Relaxed structures from a DFT study of Sc on C's site in Si2CN4 (Aea2)

They can include metastable forms and reference structures, such as a clean host or a free molecule. Learned potentials proposed many of the starting structures, and made any amorphous part.

A periodic cell (C11N48ScSi24, charge +1, net moment 2 μB), relaxed in DD-RSH-CAM:
84
Lattice="10.9346 0 0 5.4673 -6.963 -7.2743 5.4673 6.963 -7.2743" pbc="T T T"
C 16.396 0.002 -14.325
Sc 10.936 -0.005 -12.719
N 19.779 -1.035 -12.031
C 19.224 0.052 -11.95
N 13.027 1.041 -12.029
N 13.916 -1.174 -11.874
C 13.572 -0.049 -11.949
N 18.865 1.171 -11.873
Si 13.164 -4.171 -9.678
Si 7.683 -4.106 -9.693
Si 10.436 -2.85 -9.698
Si 15.876 -2.819 -9.689
Si 16.919 2.819 -9.688
Si 11.424 2.855 -9.697
Si 14.178 4.111 -9.691
Si 8.696 4.173 -9.678
N 10.822 -1.186 -9.593
N 11.039 1.191 -9.587
N 16.204 -1.175 -9.508
C 10.931 0.002 -9.549
C 16.398 0 -9.518
N 16.592 1.175 -9.503
N 11.655 -3.775 -8.925
N 17.12 -3.726 -8.927
N 8.93 -3.183 -8.939
N 14.377 -3.207 -8.928
N 7.483 3.208 -8.929
N 12.931 3.186 -8.94
N 15.675 3.727 -8.929
N 10.205 3.78 -8.924
Si 11.467 -4.152 -7.259
Si 5.958 -4.048 -7.252
Si 8.748 -2.812 -7.27
Si 14.171 -2.786 -7.274
Si 7.689 2.788 -7.276
Si 13.114 2.816 -7.271
Si 15.904 4.047 -7.254
Si 10.393 4.155 -7.258
N 8.404 -1.183 -7.052
N 13.708 -1.18 -7.091
C 8.269 -0.002 -7.091
C 13.591 0.004 -7.091
N 8.149 1.181 -7.096
N 13.457 1.186 -7.057
N 11.11 -5.783 -7.02
N 10.745 5.788 -7.022
N 5.334 -5.551 -6.795
N 5.601 5.549 -6.801
N 12.973 -3.772 -6.503
N 7.502 -3.739 -6.523
N 10.243 -3.198 -6.507
N 15.69 -3.041 -6.507
N 6.17 3.04 -6.506
N 11.62 3.203 -6.508
N 14.36 3.744 -6.524
N 8.886 3.772 -6.504
Si 7.601 -4.151 -4.87
Si 14.262 4.155 -4.871
Si 13.097 -4.097 -4.835
Si 4.889 -2.764 -4.824
Si 10.369 -2.812 -4.839
Si 6.036 2.764 -4.823
Si 11.493 2.821 -4.84
Si 8.762 4.097 -4.837
N 10.645 -1.157 -4.606
C 10.932 0.004 -4.622
N 11.219 1.164 -4.604
N 5.169 -1.15 -4.491
C 5.461 0.001 -4.518
N 5.753 1.152 -4.485
N 6.122 -3.732 -4.094
N 11.61 -3.737 -4.079
N 8.881 -3.311 -4.081
N 3.405 -3.214 -4.069
N 7.52 3.213 -4.069
N 12.979 3.321 -4.081
N 4.805 3.735 -4.094
N 10.249 3.741 -4.08
N 2.881 -1.152 -2.214
N 8.378 -1.208 -2.236
C 2.713 0.028 -2.246
C 8.214 -0.025 -2.241
N 2.552 1.211 -2.247
N 8.041 1.154 -2.212

A periodic cell (C11N48ScSi24, net moment 1 μB), relaxed in DD-RSH-CAM:
84
Lattice="10.9346 0 0 5.4673 -6.963 -7.2743 5.4673 6.963 -7.2743" pbc="T T T"
C 16.412 -0.005 -14.336
Sc 10.831 -0.047 -12.847
N 19.699 -1.075 -11.994
C 13.603 -0.034 -11.953
N 13.091 1.064 -12.025
N 13.982 -1.15 -11.862
C 19.19 0.025 -11.926
N 18.85 1.156 -11.861
Si 13.181 -4.164 -9.687
Si 7.693 -4.116 -9.693
Si 10.449 -2.857 -9.702
Si 15.89 -2.816 -9.696
Si 11.444 2.847 -9.697
Si 16.92 2.829 -9.677
Si 14.203 4.113 -9.683
Si 8.705 4.158 -9.677
N 10.822 -1.191 -9.576
N 11.064 1.184 -9.568
N 16.224 -1.174 -9.51
C 10.945 -0.003 -9.546
C 16.404 0.004 -9.525
N 16.587 1.179 -9.517
N 11.674 -3.774 -8.923
N 17.137 -3.715 -8.935
N 8.945 -3.198 -8.938
N 14.394 -3.204 -8.928
N 7.495 3.195 -8.928
N 12.947 3.188 -8.937
N 15.692 3.739 -8.92
N 10.218 3.771 -8.926
Si 11.488 -4.155 -7.259
Si 5.953 -4.038 -7.258
Si 8.76 -2.821 -7.271
Si 14.19 -2.787 -7.27
Si 7.687 2.778 -7.268
Si 13.138 2.819 -7.267
Si 10.4 4.144 -7.258
Si 15.955 4.119 -7.226
N 8.434 -1.186 -7.065
N 13.68 -1.19 -7.105
C 8.317 -0.002 -7.105
C 13.576 -0.005 -7.101
N 8.223 1.183 -7.112
N 13.447 1.176 -7.065
N 11.123 -5.79 -7.034
N 10.768 5.78 -7.035
N 5.251 -5.495 -6.863
N 5.568 5.587 -6.784
N 12.995 -3.782 -6.5
N 7.508 -3.727 -6.523
N 10.256 -3.211 -6.506
N 15.718 -2.977 -6.504
N 6.161 2.953 -6.526
N 11.631 3.198 -6.508
N 14.383 3.717 -6.519
N 8.891 3.776 -6.507
Si 7.614 -4.152 -4.873
Si 14.275 4.131 -4.878
Si 13.111 -4.116 -4.83
Si 4.904 -2.755 -4.818
Si 10.38 -2.824 -4.836
Si 6.051 2.76 -4.84
Si 11.5 2.815 -4.841
Si 8.766 4.127 -4.842
N 10.649 -1.163 -4.616
C 10.936 -0.003 -4.628
N 11.224 1.157 -4.609
C 5.481 0.002 -4.472
N 5.165 -1.145 -4.437
N 5.796 1.146 -4.438
N 6.136 -3.728 -4.091
N 11.626 -3.736 -4.074
N 8.894 -3.307 -4.078
N 3.421 -3.227 -4.068
N 7.53 3.23 -4.073
N 12.99 3.292 -4.083
N 4.81 3.708 -4.088
N 10.257 3.738 -4.084
N 8.365 -1.205 -2.265
C 8.226 -0.021 -2.253
N 2.884 -1.165 -2.214
C 2.714 0.015 -2.239
N 2.56 1.199 -2.24
N 8.066 1.162 -2.223

A periodic cell (C11N48ScSi24, charge +2, atomic moments summing to 0.6 μB), relaxed in r2SCAN:
84
Lattice="10.9346 0 0 5.4673 -6.963 -7.2743 5.4673 6.963 -7.2743" pbc="T T T"
C 16.465 -0.094 -14.282
C 10.921 0.05 -14.349
N 19.289 -0.453 -12.479
N 19.085 0.794 -11.997
N 13.819 -1.265 -11.836
C 13.621 -0.074 -11.845
N 13.412 1.116 -11.811
N 17.141 2.99 -11.352
N 10.218 -2.931 -11.347
Si 7.694 -4.101 -9.701
Si 13.133 -4.119 -9.654
Si 15.871 -2.848 -9.686
Si 11.466 2.861 -9.662
Si 8.686 4.105 -9.672
Si 14.227 4.111 -9.716
Si 10.402 -2.74 -9.624
Si 16.928 2.738 -9.648
N 16.305 -1.231 -9.523
C 16.39 -0.034 -9.431
N 11.126 1.231 -9.398
C 10.959 0.04 -9.346
N 16.471 1.162 -9.285
N 10.796 -1.153 -9.228
N 11.607 -3.806 -8.918
N 17.094 -3.815 -8.926
N 8.899 -3.173 -8.892
N 14.348 -3.142 -8.898
N 7.498 3.113 -8.892
N 12.98 3.254 -8.906
N 10.223 3.812 -8.918
N 15.729 3.793 -8.94
Si 11.509 -4.222 -7.256
Si 15.895 4.16 -7.27
Si 5.973 -4.099 -7.245
Si 8.752 -2.889 -7.204
Si 14.205 -2.742 -7.22
Si 7.614 2.717 -7.216
Si 13.166 2.898 -7.228
Si 10.334 4.073 -7.233
N 5.449 5.82 -7.122
N 11.554 -5.951 -7.032
N 16.175 -5.694 -6.98
C 13.661 0.064 -6.972
N 13.626 1.275 -6.961
Sc 13.852 -6.184 -6.857
N 13.691 -1.153 -6.931
C 8.165 -0.1 -6.918
N 7.881 1.073 -6.94
N 10.567 5.763 -6.932
N 8.443 -1.274 -6.828
N 13.1 -3.961 -6.509
N 7.513 -3.894 -6.503
N 10.278 -3.342 -6.474
N 15.741 -3.069 -6.49
N 6.107 3.181 -6.467
N 11.631 3.209 -6.494
N 8.853 3.664 -6.476
N 14.333 4.016 -6.515
Si 13.21 -4.416 -4.77
Si 7.672 -4.202 -4.809
Si 10.489 -2.911 -4.814
Si 4.925 -2.786 -4.787
Si 11.497 2.81 -4.821
Si 5.885 2.874 -4.781
Si 8.695 4.061 -4.811
Si 14.163 4.474 -4.84
N 10.897 -1.269 -4.595
C 11.111 -0.073 -4.621
N 11.337 1.121 -4.602
N 5.128 -1.129 -4.469
C 5.268 0.074 -4.502
N 5.388 1.28 -4.466
N 6.187 -3.721 -4.061
N 3.443 -3.364 -4.051
N 8.944 -3.253 -4.092
N 7.452 3.117 -4.052
N 12.967 3.437 -4.072
N 10.196 3.654 -4.058
N 2.784 -1.216 -2.26
N 8.418 -1.154 -2.308
C 2.697 -0.007 -2.311
N 2.6 1.202 -2.315
C 8.259 0.026 -2.216
N 8.134 1.217 -1.908

A periodic cell (C11N48ScSi24, atomic moments summing to 0.6 μB), relaxed in r2SCAN:
84
Lattice="10.9346 0 0 5.4673 -6.963 -7.2743 5.4673 6.963 -7.2743" pbc="T T T"
C 10.936 -0.001 -14.401
C 16.405 -0.002 -14.357
N 13.628 -1.204 -11.926
C 13.602 0.001 -11.906
C 19.21 -0.002 -11.905
N 19.189 1.204 -11.915
N 19.252 -1.206 -11.843
N 13.556 1.205 -11.834
N 15.736 -2.977 -11.399
N 17.079 2.977 -11.397
Si 7.601 -4.161 -9.74
Si 13.095 -4.137 -9.699
Si 10.365 -2.814 -9.702
Si 15.825 -2.762 -9.705
Si 11.517 2.815 -9.702
Si 16.99 2.761 -9.703
Si 8.786 4.137 -9.698
Si 14.281 4.161 -9.74
N 10.596 -1.158 -9.422
C 10.938 0.001 -9.446
N 11.28 1.16 -9.42
N 16.015 -1.139 -9.293
C 16.405 0 -9.332
N 16.794 1.139 -9.291
N 17.067 -3.708 -8.957
N 8.882 -3.314 -8.951
N 13.001 3.313 -8.951
N 15.751 3.713 -8.957
N 11.609 -3.732 -8.947
N 14.347 -3.248 -8.944
N 7.536 3.242 -8.943
N 10.274 3.737 -8.946
Si 5.971 -4.109 -7.289
Si 11.444 -4.128 -7.273
Si 8.719 -2.852 -7.283
Si 14.171 -2.815 -7.277
Si 7.71 2.809 -7.277
Si 13.162 2.846 -7.283
Si 10.437 4.124 -7.27
Si 15.909 4.107 -7.287
N 5.521 -5.756 -7.163
N 11.043 -5.763 -7.07
N 8.273 -1.228 -7.119
N 13.777 -1.187 -7.066
C 8.197 -0.022 -7.108
C 13.679 0.015 -7.11
N 8.096 1.18 -7.066
N 13.605 1.221 -7.123
N 5.415 5.755 -7.142
N 10.832 5.759 -7.054
N 7.496 -3.824 -6.535
N 12.969 -3.797 -6.525
N 10.236 -3.16 -6.526
N 15.695 -3.161 -6.521
N 6.187 3.16 -6.521
N 11.645 3.154 -6.526
N 8.912 3.79 -6.525
N 14.386 3.815 -6.534
Si 13.159 -4.173 -4.854
Si 7.69 -4.142 -4.852
Si 14.189 4.14 -4.853
Si 8.722 4.172 -4.856
Si 4.943 -2.816 -4.846
Si 10.492 -2.801 -4.836
Si 6.002 2.816 -4.846
Si 11.387 2.797 -4.835
N 5.368 -1.201 -4.569
C 5.472 0 -4.606
N 5.576 1.202 -4.571
N 11.167 -1.351 -4.372
N 10.712 1.349 -4.367
N 6.16 -3.803 -4.11
N 8.908 -3.158 -4.131
N 3.416 -3.147 -4.102
N 7.529 3.148 -4.102
N 12.971 3.158 -4.131
N 4.786 3.805 -4.111
Sc 10.941 -0.001 -3.036
N 8.826 -1.058 -2.272
N 2.121 1.058 -2.275
C 2.691 -0.029 -2.209
C 8.254 0.028 -2.209
N 3.12 -1.143 -2.107
N 7.821 1.141 -2.11

A periodic cell (C11N48ScSi24, charge -2, atomic moments summing to 0.6 μB), relaxed in r2SCAN with forces of up to 0.10 eV/Å left:
84
Lattice="10.9346 0 0 5.4673 -6.963 -7.2743 5.4673 6.963 -7.2743" pbc="T T T"
C 16.387 0.032 -14.281
N 18.991 1.134 -12.073
N 13.742 -1.215 -11.828
C 13.656 -0.009 -11.847
N 13.585 1.196 -11.789
C 19.158 -0.021 -11.686
N 19.34 -1.17 -11.386
Si 7.73 -4.019 -9.762
Si 10.46 -2.8 -9.7
Si 15.907 -2.801 -9.677
Si 11.456 2.833 -9.714
Si 16.968 2.856 -9.66
Si 8.757 4.211 -9.708
Si 13.188 -4.232 -9.644
N 10.903 1.235 -9.565
Si 14.21 4.163 -9.638
C 10.909 0.027 -9.512
N 10.906 -1.176 -9.404
N 16.116 -1.134 -9.415
C 16.428 0.028 -9.445
N 16.735 1.196 -9.423
N 17.177 -3.689 -8.959
N 11.664 -3.785 -8.928
N 14.398 -3.21 -8.936
N 8.955 -3.13 -8.924
N 12.978 3.127 -8.942
N 7.548 3.251 -8.933
N 15.717 3.741 -8.881
N 10.274 3.851 -8.947
N 12.811 0.845 -7.375
Si 6.007 -4.311 -7.315
Si 11.473 -4.113 -7.258
Si 14.266 -2.872 -7.257
Si 8.735 -2.813 -7.253
Si 13.047 2.541 -7.291
Si 7.698 2.861 -7.262
Si 10.43 4.163 -7.259
N 5.504 -5.864 -7.247
C 13.378 -0.2 -7.165
N 8.123 1.224 -7.067
Si 15.654 3.846 -7.138
N 11.024 -5.73 -6.979
N 8.334 -1.181 -6.971
C 8.228 0.021 -7.045
N 10.824 5.792 -6.966
N 13.915 -1.252 -6.916
N 7.553 -3.831 -6.525
N 13.005 -3.813 -6.518
N 15.775 -3.201 -6.529
N 10.277 -3.121 -6.496
N 6.21 3.185 -6.487
N 11.621 3.178 -6.523
N 8.913 3.823 -6.503
N 14.412 2.9 -6.401
N 15.086 5.257 -6.367
Si 14.37 4.261 -5.039
Si 4.97 -2.844 -4.872
Si 13.159 -4.175 -4.839
Si 7.709 -4.145 -4.846
Si 10.425 -2.768 -4.814
Si 6.048 2.794 -4.812
Si 11.542 2.901 -4.825
Si 8.744 4.136 -4.812
N 5.311 -1.221 -4.551
N 10.816 -1.139 -4.56
C 5.506 -0.032 -4.595
C 10.993 0.06 -4.57
N 5.7 1.155 -4.579
N 11.18 1.25 -4.528
N 6.195 -3.775 -4.101
N 11.649 -3.761 -4.073
N 3.455 -3.214 -4.091
N 8.905 -3.137 -4.068
N 7.589 3.085 -4.064
N 13.034 3.339 -4.139
N 4.844 3.752 -4.066
N 10.281 3.842 -4.092
C 8.107 -0.036 -2.456
C 2.786 0.089 -2.284
N 2.667 1.285 -2.305
N 2.923 -1.117 -2.227
N 8.562 -1.146 -1.96
N 8.098 1.13 -1.872
Sc 9.376 0.097 -0.11
